Simulation summary

1. rock-salt CdS, (110)-plane biaxial strain: -1.5%: DFT-PBEsol average volume per atom 19.4 Å3/atom [experiment: unstrained CdS (F-43m): volume 24.81 Å³/atom (diffraction)]
2. Sc₂SbS (R3̄m): MACE-MPA-0 (machine-learned potential) arithmetic mean of the Voigt and Reuss shear moduli 44.43 GPa, Young's modulus E in the Hill approximation 110.0 GPa, stiffness matrix element C11 113.2 GPa, stiffness matrix element C12 32.07 GPa, stiffness matrix element C13 53.51 GPa, stiffness matrix element C33 133.3 GPa